DFT results

compound; symmetry; system; theory; remark; result; experiment
Mg₄SnSiO₈; F4̄3m, #216; -; PBE0@PBE; -; "calculated largest energy gap near the Fermi level 5.769 eV; calculated electronic gap between occupied and empty levels 5.769 eV"; -
graphite (carbon); P6₃/mmc, #194; two-dimensional structure, N = 3 layers; rev-vdW-DF2; doubtful; cleaving energy 0.37 J/m^2; -
2H delafossite copper aluminum dioxide; -; neutral aluminum vacancy, pure-element reservoirs, 32-atom supercell; GGA-PBEsol; -; defect formation energy 9.69 eV; -
α′-Ag₃In; -; neutral silver vacancy, 32-atom supercell, Ag-rich conditions; GGA-PBE; -; defect formation energy 0.48 eV; -
Au₂AgSn; Cmcm, #63; -; PET-OMAD-S (machine-learned potential); -; E_form -0.07 eV atom⁻¹; -
hexagonal lanthanum trichloride; P6₃/m, #176; (0001) face, d_slab = 8.6 Å; HSE; -; VBM depth below vacuum 7.95 eV; -
K2AgBiSb2; P-4m2; neutral Sb vacancy, 24-atom cell; GGA-PBEsol; -; "avg. 1NN radial relaxation around the defect (+ outward, − inward) -0.088 Å; largest displacement magnitude among host-lattice atoms 0.668 Å"; -
LaPt₅; P6/mmm, #191; -; r²SCAN; -; volume 18.7 Å³ per atom; volume = 18.42 Å³/atom (diffraction)